With DFT-r2SCAN, we obtain for ReO3-type WO3 (ε_biax = +1.5% in the (110) plane) a cell volume per atom of 14.0 Å3/atom. When unstrained WO3 (P21/c) is measured, the volume is 13.22 Å³/atom (diffraction). Calculations on GeSc2Se2Te2 (Pmm2) (+0.75% biaxial strain in the (010) plane) with DFT-PBE yield a cell volume per atom of 27.1 Å3/atom. With DFT-PBEsol, we obtain for ZrPb (#221) a cell volume per atom of 23.0 Å3/atom. With DFT-PBEsol, we obtain for LiCu (#221) (remark: doubtful) a cell volume per atom of 12.4 Å3/atom. Calculations on Pt2CuHg (#225) with DFT-PBEsol yield a cell volume per atom of 15.4 Å3/atom. Calculations on CoRuAl2 (#123) with MACE-MPA-0 (machine-learned potential) yield a cell volume per atom of 12.7 Å3/atom. Calculations on ScVB4 (Pmmm) with MACE-MPA-0 (machine-learned potential) yield a cell volume per atom of 8.8 Å3/atom. With PBE+U, we obtain for AgFeTiO4 (#74) a cell volume per atom of 12.2 Å3/atom. Calculations on 1T-NiTe2 (P-3m1) with rev-vdW-DF2 yield a cell volume per atom of 22.6 Å3/atom. When it is measured, the volume is 22.94 Å³/atom (diffraction). With PET-OMat-S (machine-learned potential), we obtain for GeC3Si6 (#8) (ε_biax = +2% in the (001) plane) a cell volume per atom of 14.8 Å3/atom. With DFT (LDA), we obtain for KC (Immm) a cell volume per atom of 24.1 Å3/atom. As measured, KC (C2/m) has a volume of 32.07 Å³/atom (diffraction). Calculations on HfZrO4 (I-4m2) with optB88-vdW yield a cell volume per atom of 14.4 Å3/atom. Calculations on SnSi5C6 (#8) (ε_biax = -3% in the (001) plane) with GFN1-xTB (tight binding) yield a cell volume per atom of 11.0 Å3/atom. Calculations on InAlP2 (P-4m2) with RPBE yield a cell volume per atom of 24.0 Å3/atom. With rigid-ion Morse (force field), we obtain for MgZn2O3 (Imm2) (+2% uniaxial strain along [010]) a cell volume per atom of 11.8 Å3/atom. With DFT-PBEsol, we obtain for Na3ZnCl5 (#140) a cell volume per atom of 22.5 Å3/atom. With DFT-PBEsol, we obtain for Ga2NP (Pm) a cell volume per atom of 15.4 Å3/atom. With DFT-PBEsol, we obtain for AlB2-type ZrB2 a cell volume per atom of 10.1 Å3/atom. As measured, it has a volume of 10.18 Å³/atom (diffraction). With r2SCAN+rVV10, we obtain for GaAlNP (#156) (ε_biax = -1% in the (10-10) plane) a cell volume per atom of 15.2 Å3/atom. Calculations on gray As (R-3m) with r2SCAN+D3(BJ) yield a cell volume per atom of 21.6 Å3/atom. In the lab, it shows a volume of 21.52 Å³/atom (299 K, diffraction). With DFT-r2SCAN, we obtain for face-centered cubic Rh a cell volume per atom of 13.8 Å3/atom. In experiments on Rh (Fm-3m), the volume is 13.75 Å³/atom (diffraction). Calculations on HfMoN2 (P-6m2) with PET-OMAD-S (machine-learned potential) yield a cell volume per atom of 10.5 Å3/atom. With rev-vdW-DF2, we obtain for PbSe (F-43m) a cell volume per atom of 40.1 Å3/atom. Experiment gives PbSe (Fm-3m) a volume of 28.45 Å³/atom (120 K, diffraction). With MACE-MPA-0 (machine-learned potential), we obtain for CuTaRuCo5 (#25) a cell volume per atom of 12.2 Å3/atom.